Computed values

Calculations on the potassium aluminum sulfide KAlS2 in No. 5 with PET-MAD-S 1.6 (machine-learned potential) (remark: without LO-TO splitting) yield an ω_max(Γ) of 535 1/cm.
Calculations on Zr4CrC2N3 in No. 107 with MACE-MPA-0 (machine-learned potential) (remark: not the ground state; without LO-TO splitting) yield an ω_max(Γ) of 694 1/cm.
Calculations on the cesium ruthenium oxide Cs3RuO4 in No. 139 with PET-OMat-S (machine-learned potential) (remark: without LO-TO splitting) yield an ω_max(Γ) of 733 1/cm.
With PET-OMat-S (machine-learned potential), we obtain for the potassium yttrium nickel chloride KYNiCl6 in No. 149 (remark: without LO-TO splitting) an ω_max(Γ) of 262 1/cm.
Calculations on intermetallic V2Ru in No. 164 with HSE06 (remark: without LO-TO splitting) yield an ω_max(Γ) of 308 1/cm.
With MACE-MPA-0 (machine-learned potential), we obtain for intermetallic Nb3Mo2Al in No. 123 (remark: without LO-TO splitting) an ω_max(Γ) of 293 1/cm.
Calculations on the potassium calcium titanium selenide K2CaTiSe4 in No. 10 with PET-MAD-S 1.6 (machine-learned potential) (remark: without LO-TO splitting) yield an ω_max(Γ) of 258 1/cm.
Calculations on AgNi4Sn in F-43m with SevenNet-l3i5 (machine-learned potential) (remark: without LO-TO splitting) yield an ω_max(Γ) of 340 1/cm.
With PET-OMat-S (machine-learned potential), we obtain for Ba2SrScO6 in Fm-3m (remark: without LO-TO splitting) an ω_max(Γ) of 607 1/cm.
Calculations on Nb7Ru in Im-3m with PBEsol (remark: without LO-TO splitting) yield an ω_max(Γ) of 247 1/cm.
With SevenNet-l3i5+D3(BJ) (machine-learned potential), we obtain for C8H32N4O16P4 in I-4 (at 4 GPa) (remark: without LO-TO splitting) an ω_max(Γ) of 3274 1/cm.
In experiments on unstrained HfSiO4 (I41/amd), the highest zone-centre phonon is 1018 cm⁻¹ (Raman spectroscopy). With r2SCAN, we obtain for HfSiO4 in No. 216 (uniaxial ε_[110] = +2.4%, ε⊥ = 0) (remark: without LO-TO splitting) an ω_max(Γ) of 1048 1/cm.
With BEEF-vdW, we obtain for the cobalt copper oxide Co3CuO in No. 221 (remark: without LO-TO splitting) an ω_max(Γ) of 530 1/cm.
Calculations on intermetallic Sc4RhCo2Zn in No. 166 with PET-OMat-S (machine-learned potential) (remark: without LO-TO splitting) yield an ω_max(Γ) of 260 1/cm.
Calculations on Ti2Ru2CoCuAl2 in P-4m2 with PBEsol (remark: without LO-TO splitting) yield an ω_max(Γ) of 369 1/cm.
With PBEsol, we obtain for the yttrium indium aluminum nitride YIn3AlN5 in No. 44 (remark: without LO-TO splitting) an ω_max(Γ) of 633 1/cm.